compound; symmetry; case; theory; volume [Å³ per atom]; measured
cubic ZrO2; Fm-3m; at 6 GPa; PBEsol; 10.6; ZrO2 (Fm-3m) at ambient pressure: volume 10.99 Å³/atom (diffraction)
Ba3N; P6_3/mcm; -1% uniaxial strain parallel to [0001]; PBE; 45.0; -